First-principles data

crystal & space group & case & method & remark & volume [Å3/atom] & measured \\
\hline
Cs$_{3}$BO$_{3}$ & #176 & - & LDA & - & 26.8 & - \\
RbH & P63/mmc & - & r2SCAN & - & 26.6 & RbH (Fm-3m): volume 27.35 Å³/atom (298 K, diffraction) \\
MgSiO$_{3}$ post-perovskite & #63 & - & SCAN+rVV10 & - & 8.0 & MgSiO3 (Pbca): volume 10.39 Å³/atom (diffraction) \\
Rb$_{2}$KTeH & #123 & - & PBEsol & - & 32.4 & - \\
AuPdSn & #44 & - & HSE06 & doubtful: it relaxed to a cell whose proportions differ from the given one's by over 8% & 19.5 & - \\
Rb2CdF2Cl2 & I4/mmm & at 4.5 GPa & PET-MAD-S 1.6+D3(BJ) (machine-learned potential) & - & 20.9 & - \\
MgPb3Sn2Se6 & P3m1 & - & N12 & - & 26.7 & - \\
BaZn2MgSi2O8 & P-3 & - & LDA & - & 11.2 & - \\
Ag$_{2}$HgZrSTe$_{3}$ & #8 & - & PBEsol & - & 29.8 & - \\
Ca$_{3}$Hf$_{2}$O$_{7}$ & #139 & - & WC & - & 13.7 & - \\
Al$_{4}$N$_{3}$P & #156 & pressurized to 3 GPa & r2SCAN & - & 12.2 & - \\
Hg$_{3}$PbSe$_{4}$ & #215 & - & GAM & - & 35.4 & - \\